Computed values

formula & symmetry & system & method & remark & result & measured \\
\hline
Zr2CI2 & R-3m & - & r2SCAN+D4 & - & magnetic moment per atom 0.00 μ_B/atom & - \\
Sc3Al5O12 & Ia-3d & - & DFT-HSE06 & - & mean atomic volume 9.9 Å^3/atom & - \\
BaBi2O6 & P-31m & - & DFT-HSE06 & - & calculated min. direct gap 2.85 eV & optical gap 2.6 eV (diffuse reflectance) \\
Sn3S4 & C2/m & (10-1) surface & r2SCAN+rVV10 & - & surface formation energy 0.30 J m⁻² & - \\
CsAgTe & R3m & - & r2SCAN+rVV10 & - & magnetic moment per atom 0.00 μ_B/atom & - \\
GaAl4 & R-3m & - & revTPSS & - & volumetric mass density 3.61 g/cm3; DOS at E_F 0.39 per eV per atom & - \\
ErHgSn & P63mc & (21-30) surface & DFT-r2SCAN & - & surface formation energy 0.66 J m⁻² & - \\
V2CrMnSi & R3m & (11-20) surface & DFT-r2SCAN & - & work function φ 4.59 eV & - \\
MgZnSc6Ti8N16 & Pmm2 & - & DFT-r2SCAN & - & E_form -1.85 eV atom⁻¹ & - \\
SrMgCoH6 & P4/nmm & - & r2SCAN, for the best-conducting or the mean polarisation & above a zero of ε1 at 0.40 eV that is too damped to count & lowest plasmon energy (best-conducting or mean polarization) 13.72 eV & - \\
Hf2ZrN & Cmmm & - & the bands' velocities (r2SCAN, with PBEsol's spin-orbit correction) & - & plasma frequency ω_p (r²SCAN, with any spin-orbit correction) 3.67 eV & - \\
Li2Ca5Sc4O10 & R-3m & - & DFT-r2SCAN & - & magnetic moment per atom 0.05 μ_B/atom & - \\
calcite-type GaBO3 & R-3c & temperature: 300 & Boltzmann equation in r2SCAN & - & directionally averaged lattice thermal conductivity κ_L at room temperature from the r2SCAN phonon BTE 17.12 W/(m·K); r2SCAN phonon thermal conductivity κ_ph in the direction of poorest heat conduction at room temperature 16.9 W/(m·K); κ_L anisotropy (max/min) at room temperature from the r²SCAN phonon BTE 1.04; mean relative spectral width of the phonon modes at room temperature from Boltzmann transport theory at the r²SCAN level 1.09 %; relative coherence contribution to the lattice thermal conductivity at room temperature (BTE, r2SCAN) 2.10 % & - \\
CsMgH3 & R-3m & temperature: 300 & DFT-r2SCAN & - & lattice thermal conductivity along the c axis at room temperature (BTE, r2SCAN) 4.58 W/(m·K) & - \\
HgAsO3 & P-31m & - & r2SCAN+rVV10 & - & modulus of rigidity (G) 24 GPa; Young modulus 66 GPa & - \\
LaCuO3 & Cmce & no spin & r2SCAN+U & - & mean atomic volume 13.9 Å^3/atom & LaCuO3 (P4/mmm): volume 11.59 Å³/atom (diffraction) \\
MgIn & P4/mmm & (112) surface & r2SCAN+rVV10 & - & surface formation energy 0.76 J m⁻² & - \\
MgZrTi2N4 & P4/mmm & - & DFT-r2SCAN & - & volumetric mass density 5.38 g/cm3; formation energy ΔE_cp relative to the most competing phases 58 meV atom⁻¹; cohesive energy 6.22 eV atom⁻¹; DOS at E_F 0.24 per eV per atom & - \\
Cu2Ta4O11 & C2/c & - & r2SCAN+U & - & calculated min. direct gap 2.26 eV & - \\
Ba2SrC6F5 & P3m1 & - & r2SCAN, for the best-conducting or the mean polarisation & - & lowest plasmon energy (best-conducting or mean polarization) 2.20 eV & - \\
Cu5NiGa2S8 & Imm2 & - & r2SCAN, from the optical spectrum & - & intraband plasma frequency 1.84 eV & - \\
ScGaRh2O6 & R3 & - & DFT-r2SCAN & - & volumetric mass density 6.48 g/cm3; formation energy ΔE_cp relative to the most competing phases 79 meV atom⁻¹; cohesive energy 5.34 eV atom⁻¹ & - \\
YAl2 & P6/mmm & - & DFT-r2SCAN & - & E_form -0.54 eV atom⁻¹ & YAl2 (Fd-3m): formation enthalpy -151 kJ/mol (298 K) \\
Cu5(AsO4)3 & C2/c & - & r2SCAN+U & - & E_form -1.13 eV atom⁻¹ & - \\
SrLa2Nb2WO12 & C2/c & temperature: 600 & DFT-r2SCAN & - & largest eigenvalue of κ_lat (r2SCAN, phonon BTE, T = 600 K) 1.23 W/(m·K); Tr(κ_L)/3 of the isotopically pure material at 600 K (BTE, r2SCAN functional) 1.18 W/(m·K); Γ_4ph/Γ_total of heat-carrying phonons at 600 K (r2SCAN, BTE) 24.8 %; cutoff MFP giving half of the total lattice thermal conductivity at 600 K by the BTE with the r2SCAN meta-GGA 1.3 nm; phononic thermal conductivity κ_ph parallel to the crystallographic a axis at 600 K from the BTE at the r2SCAN level 1.13 W/(m·K); phonon thermal conductivity along b at 600 K from r²SCAN Boltzmann transport calculations 1.19 W/(m·K) & - \\
LaOS & Cmce & temperature: 300 & Boltzmann equation in PET-MAD, on a structure that the potential relaxed and DFT didn't & - & wave-like tunneling fraction of κ_L at room temperature from the Boltzmann transport equation with a machine learning potential 2.90 %; four-phonon scattering fraction for heat-carrying phonons at room temperature (BTE, MLIP) 6.0 %; phonon mean free path at 50% cumulative lattice thermal conductivity at room temperature (BTE, machine-learning potential) 54.1 nm; BTE-calculated a-axis lattice thermal conductivity κ_L at room temperature using a machine learning potential (MLP) 5.10 W/(m·K); BTE-calculated LTC along the b axis at room temperature using a machine-learning force field (MLFF) 8.34 W/(m·K); c-axis κ_lat at room temperature from Boltzmann transport with a machine-learned force field 8.53 W/(m·K) & - \\
LaCo3O6 & C2/m & temperature: 300 & Boltzmann equation in r2SCAN & - & directionally averaged lattice thermal conductivity κ_L at room temperature from the r2SCAN phonon BTE 29.49 W/(m·K); r2SCAN phonon thermal conductivity κ_ph in the direction of poorest heat conduction at room temperature 11.11 W/(m·K); lattice thermal conductivity anisotropy κ_max/κ_min at room temperature (r2SCAN) 3.9; r2SCAN average phonon linewidth-to-frequency ratio at room temperature 0.6 %; relative coherence contribution to the lattice thermal conductivity at room temperature (BTE, r2SCAN) 1.17 % & - \\
NdNbO4 & I41/amd & - & r2SCANh & without LO-TO splitting & highest-frequency Γ mode without LO–TO splitting 906 cm⁻¹ & - \\
LaCuZnAs2 & P3m1 & - & DFT-r2SCAN & - & mean atomic volume 21.2 Å^3/atom & - \\
hexagonal ReB2 & - & (21-30) surface & DFT-r2SCAN & - & surface formation energy 3.77 J m⁻² & - \\
SrSeO3 & P21/m & - & G0W0 with the Bethe-Salpeter equation (from r2SCAN) & - & calculated optical band gap (G0W0-BSE) 5.48 eV; lowest direct exciton energy (G0W0+BSE) 5.48 eV; calculated exciton binding energy E_b accounted for in the optical band gap 0.89 eV & - \\
MnBe4 & R-3m & - & DFT-r2SCAN & - & volumetric mass density 3.44 g/cm3; formation energy ΔE_cp relative to the most competing phases 135 meV atom⁻¹; cohesive energy 3.70 eV atom⁻¹; DOS at E_F 0.29 per eV per atom & - \\